First-principles data

Gd₂Cu₂In intermetallic [P4/mbm, tetragonal]
functional: HSE12s
volume per atom: 22 Å³/atom

Pb4S3Te [C2/m], +0.75% uniaxial strain along [100]
functional: CHGNet 0.3.0 (machine-learned potential)
volume per atom: 29 Å³/atom

Li4Zn3 [I4/mmm]
functional: GGA-PBEsol
volume per atom: 15 Å³/atom

titania [P6₃/mmc, hexagonal]
functional: GGA-PBEsol
volume per atom: 24 Å³/atom
lab value: TiO2 (P42/mnm): volume 10.39 Å³/atom (diffraction)

Cd6Hg2Se5Te3 [P3m1]
functional: r²SCAN
volume per atom: 31 Å³/atom

Al₂NP [R3m, rhombohedral], under 4 GPa
functional: LC-ωPBE
volume per atom: 14 Å³/atom

VNb3C2N2 [P3m1]
functional: MACE-MPA-0 (machine-learned potential)
volume per atom: 11 Å³/atom

Ta3Pb [I-42m]
functional: SevenNet-l3i5 (machine-learned potential)
volume per atom: 20 Å³/atom

chalcopyrite zinc tin diphosphide, -2% (001) biaxial strain
functional: HSE06
volume per atom: 22 Å³/atom

PbNiC₂O₆ [R3̄m, rhombohedral], under 7.5 GPa
functional: r²SCAN
volume per atom: 11 Å³/atom

yttrium oxide iodide [R3̄m, rhombohedral], +2.4% (0001) biaxial strain
functional: rev-vdW-DF2
volume per atom: 24 Å³/atom

magnesium fluorotitanate [P3̄1c, trigonal], +3% [0001] uniaxial strain
functional: r²SCAN
volume per atom: 12 Å³/atom